[WC] Pt4GaSn in P4/mmm, #123: volume = 17.8 Å³ per atom
[r²SCAN+SOC] SrAg2Zn in R3m, #160: volume = 24.4 Å³ per atom
[PET-OMAD-S (machine-learned potential)] ordered Mg0.75Zn0.25O in P3m1, #156: volume = 11.9 Å³ per atom
[PET-MAD-S 1.6+D3(BJ) (machine-learned potential)] CH5NO2 in Pc, #7, P = 4 GPa: volume = 7.1 Å³ per atom
[PET-OMat-S (machine-learned potential)] low-temperature orthorhombic NaCN in Pmmn: volume = 16.7 Å³ per atom
[optPBE-vdW] ringwoodite (Mg2SiO4), ε_biax = -1.2% in the (001) plane: volume = 9.5 Å³ per atom [lab value: unstrained Mg2SiO4 (Fd-3m): volume 9.36 Å³/atom (diffraction)]
[rVV10] PtCl3I in C2/m, #12: volume = 25.5 Å³ per atom
[DFT-LDA] Cd4S2SeTe in I-42m: volume = 27.3 Å³ per atom
[DFT (PBEsol)] hexagonal ZnS, ε_biax = +2% in the (10-10) plane: volume = 19.6 Å³ per atom [lab value: unstrained ZnS (P63mc): volume 19.81 Å³/atom (diffraction)]
[DFT (PBEsol)] CdHg2In3Sb3Te3 in Cm, #8: volume = 34.6 Å³ per atom
[DFT-LDA] BAl6P6As in R3m, #160: volume = 19.1 Å³ per atom
[DFT-LDA] RbCu3Se2 in P-3m1, #164: volume = 24.6 Å³ per atom
[optB88-vdW] Sn2SiS2Se4 in P3m1, #156, P = 2 GPa: volume = 22.7 Å³ per atom
[PBE0] chalcopyrite CuGaSe2: volume = 22.1 Å³ per atom [lab value: volume 21.76 Å³/atom (293 K, diffraction)]
[PET-MAD-S 1.6 (machine-learned potential)] CsMg4P2As in P4/mmm, #123: volume = 25.9 Å³ per atom
[DFT (r2SCAN)] Mg3Hg3Se4Te2 in P3m1, #156: volume = 30.0 Å³ per atom
[PET-OMat-S (machine-learned potential)] Mg2BC2 in I4/mmm: volume = 11.7 Å³ per atom
[B3LYP] CdHg4Se3Te2 in Cm: volume = 33.7 Å³ per atom
[DFT (r2SCAN)] HfAlC2 in P4/mmm: volume = 11.5 Å³ per atom
[DFT (PBEsol)] Ga2AlAs3 in I-4m2, #119, P = 1 GPa: volume = 22.5 Å³ per atom
[DFT-LDA] rock-salt CdS, ε_biax = -0.5% in the (110) plane: volume = 19.4 Å³ per atom [lab value: unstrained CdS (F-43m): volume 24.81 Å³/atom (diffraction)]
[DFT (r2SCAN)] Cd2Ge2P3As in C2, #5: volume = 23.1 Å³ per atom
[DFT (r2SCAN)] Y2AlInO6 in Cm, -2% biaxial strain in the (100) plane: volume = 12.5 Å³ per atom
[r²SCAN+rVV10] In5As3SO2 in Pmm2, #25: volume = 25.8 Å³ per atom